DFT results

compound, symmetry, system, measured, functional, remark, result
In4Ni2Y, No. 139, -, -, DFT-r2SCAN, -, electrical resistivity at 300 K 65 micro-ohm cm
Ba2GeO4, I4/mmm, on the lattice of Ba2SnO4, -, DFT-HSE06, -, calculated E_gap 3.6 eV
AuCaSrBa2, No. 123, -, -, PET-OMat-S (machine-learned potential), -, polycrystalline shear modulus in the Voigt-Reuss-Hill approximation 9.50 GPa; E_Hill 24.06 GPa; elastic constant C11 35.40 GPa; elastic constant C12 5.01 GPa; elastic constant C13 10.64 GPa; elastic constant C33 30.71 GPa
Ga4AsPSb2, I-4, +0.5% uniaxial strain along [100], -, DFT-r2SCAN, -, V/N 25 Å3/atom
CuAl2, Cmcm, -, "CuAl2 (CuAl2 type, I4/mcm): band gap 0 eV (a metal, no gap)", DFT-HSE06, -, calculated E_gap 0.0 eV
AlGaBeTe4, No. 82, "+1.6% biaxial strain in (001), no Poisson relaxation", -, DFT-PBEsol, -, calculated E_gap 1.0 eV
Sn2Ge4SiC, No. 42, uniaxially strained by +2.4% along [001], -, DFT-HSE06, without LO-TO splitting, highest Γ-point phonon frequency 566 cm-1
Cd2SbAsS4Br2, No. 8, -, -, vdW-DF, doubtful, me* 0.45 m₀
Ta2W3Ru4, P-3m1, on the lattice of Ta2W3Mo4, -, DFT-r2SCAN, doubtful, average DOS within approximately ±0.2 eV of the Fermi level 1.070 states/eV per atom
Ir2PdGa, P4/mmm, -, -, optB86b-vdW, -, average DOS within approximately ±0.2 eV of the Fermi level 0.780 states/eV per atom; mean Fermi velocity ⟨vF⟩ 3.535 10⁵ m/s
B2 AlRh, -, "-3% biaxial strain in (110), no Poisson relaxation", -, r²SCAN+rVV10, -, average DOS within approximately ±0.2 eV of the Fermi level 0.230 states/eV per atom; mean Fermi velocity ⟨vF⟩ 6.245 10⁵ m/s; strain-induced change in total energy 43.07 meV per atom; half-trace of the in-plane stress tensor (compression negative) -18.71 GPa
hcp Cd, -, uniaxially strained by -0.75% along [11-20], -, MACE-MPA-0 (machine-learned potential), -, lowest optical-branch frequency at the BZ center (negative for an imaginary mode) 28.61 cm-1
InAl5As6, No. 162, uniaxially strained by -2% along [1-100], -, DFT (LDA), -, "average DOS within approximately ±0.4 eV of the Fermi level 0.304 states/eV per atom; strain-induced change in total energy 1.594 meV per atom; uniaxial stress (+ tensile, − compressive) -1.459 GPa"
ScOBr, C2/m, -, "ScOBr (Pmmn): volume 20.36 Å³/atom (293 K, diffraction)", HSE06+D3(BJ), -, V/N 19 Å3/atom
ZrMgN2, No. 166, -, -, DFT-PBEsol, -, polycrystalline shear modulus in the Voigt-Reuss-Hill approximation 131.5 GPa; E_Hill 320.1 GPa; elastic constant C11 437.8 GPa; elastic constant C12 100.1 GPa; elastic constant C13 71.90 GPa; elastic constant C33 348.0 GPa
AlIn5P4Sb2, No. 156, -, -, DFT-PBEsol, -, bulk modulus B0 58 GPa
Mg2Ge2P3N, No. 5, -, -, DFT-r2SCAN, -, polycrystalline shear modulus in the Voigt-Reuss-Hill approximation 41.43 GPa; E_Hill 107.0 GPa; largest normal-mode wavenumber at the simulation cell's Brillouin-zone center 596.7 cm-1; ΔE_mix vs. I-42d MgGeP2 and I-42d MgGeN2 80.42 meV per atom; Hill-averaged Poisson ratio 0.291; longitudinal acoustic velocity (polycrystalline average) 6.504 km s⁻¹
PdSrH6, No. 166, -, -, DFT-r2SCAN, -, V/N 10 Å3/atom
AuPd2V, No. 123, uniaxially strained by -0.75% along [100], -, SevenNet-0 (machine-learned potential), -, V/N 15 Å3/atom
LaBrClI, No. 6, -, -, DFT-PBEsol, without LO-TO splitting, highest Γ-point phonon frequency 210 cm-1
TiLa2SnO6, No. 14, -, -, SevenNet-l3i5 (machine-learned potential), -, bulk modulus B0 123 GPa
Al4NbZr, No. 216, -, -, DFT-HSE06, -, average DOS within approximately ±0.4 eV of the Fermi level 0.365 states/eV per atom
GaAl2Ni2V, No. 139, -, -, DFT-PBEsol, -, average DOS within approximately ±0.4 eV of the Fermi level 0.523 states/eV per atom; polycrystalline shear modulus in the Voigt-Reuss-Hill approximation 70.26 GPa; E_Hill 185.1 GPa; largest normal-mode wavenumber at the simulation cell's Brillouin-zone center 389.7 cm-1; ΔE_mix vs. P4/mmm VNi2Al3 and P4/mmm VNi2Ga3 -20.52 meV per atom; Hill-averaged Poisson ratio 0.317
HfZnN2, No. 122, -, -, PET-MAD-S 1.6 (machine-learned potential), -, bulk modulus B0 148 GPa
IrSF, No. 156, P = 4 GPa, -, optPBE-vdW, -, V/N 15 Å3/atom
GaCd2AgSe4, No. 121, -, -, PET-OMat-S+D3(BJ) (machine-learned potential), without LO-TO splitting, highest Γ-point phonon frequency 236 cm-1
VW4C5, No. 187, -, -, DFT-HSE06, -, average DOS within approximately ±0.2 eV of the Fermi level 0.217 states/eV per atom
MoOBr2Cl2, No. 1, -, -, r²SCAN+D3(BJ), -, largest normal-mode wavenumber at the simulation cell's Brillouin-zone center 988.1 cm-1; ΔE_mix vs. I4 MoOCl4 and I4 MoOBr4 -0.593 meV per atom
AuNi2Si, No. 123, -, -, SevenNet-0 (machine-learned potential), without LO-TO splitting, highest Γ-point phonon frequency 231 cm-1
PtSi4C4Sn, No. 156, biaxially strained by +1.5% in the (11-20) plane, -, HSE12s+SOC, -, V/N 13 Å3/atom
SnCuNi2, No. 119, -, SnCuNi2 (Fm-3m): volume 13.05 Å³/atom (diffraction), DFT (LDA), -, V/N 12 Å3/atom
Ti6CO2, No. 162, -, -, DFT-HSE06, -, average DOS within approximately ±0.2 eV of the Fermi level 0.545 states/eV per atom